Task: estimate the rev-vdW-DF2 result for Ag<sub>2</sub>Cs<sub>2</sub>S<sub>4</sub>Ti (space group P4<sub>2</sub>/mcm).
Answer: theoretical minimum vertical gap between the valence and conduction bands 1.82 eV

Task: estimate the r2SCAN+D3 result for neodymium zirconate (Nd<sub>2</sub>Zr<sub>2</sub>O<sub>7</sub>) (space group Fd-3m).
Answer: unit-cell edge length a 10.682 Å
In the lab, Nd2Zr2O7 (Fd-3m) shows a = 10.66 Å (pyrochlore, single crystal, 6 K, neutron diffraction).

Q: What does r2SCAN+rVV10 give for Hf<sub>5</sub>Sn<sub>3</sub> (space group P6<sub>3</sub>/mcm)?
A: The unit-cell edge length a is 8.378 Å and the lattice constant c is 5.682 Å.
Experiment gives it a = 8.366, c = 5.708 Å (powder X-ray diffraction).

Q: What does vdW-DF2 give for half-Heusler CoSbZr?
A: The modulus of elasticity in shear (isotropic) is 62.1 GPa, the orientation-averaged Young's modulus is 157 GPa, the isotropic Poisson ratio ν is 0.263, the elastic stiffness c11 is 211 GPa, the elastic stiffness c12 is 60.0 GPa and the elastic stiffness c13 is 60.0 GPa.
As measured, it has a Young's modulus of 207 GPa (half-Heusler, polycrystal, PEM).

Task: estimate the DFT (LDA) result for Ba3MgSb2O9 (space group P63/mmc).
Answer: electronic contribution to the dielectric constant 4.05

Q: What does r2SCAN+D3 give for zinc blende boron phosphide?
A: The highest phonon frequency as q → 0 including the nonanalytic term is 834 cm-1 and the zone-centre longitudinal optic mode frequency is 834 cm-1.
In experiments on it, the zone-centre LO phonon is 103.4 meV (zincblende, 300 K, Raman).

Task: estimate the B3LYP result for nine-layer rhombohedral barium ruthenate.
Answer: average volume per atom 14 Å³/atom
Experiment gives BaRuO3 (R-3m) a volume of 13.78 Å³/atom (diffraction).

Q: What does optB88-vdW give for orthorhombic tin monoselenide (space group Pnma)?
A: The elastic stiffness c33 is 34.3 GPa, the elastic stiffness c44 is 32.3 GPa and the elastic stiffness c66 is 12.2 GPa.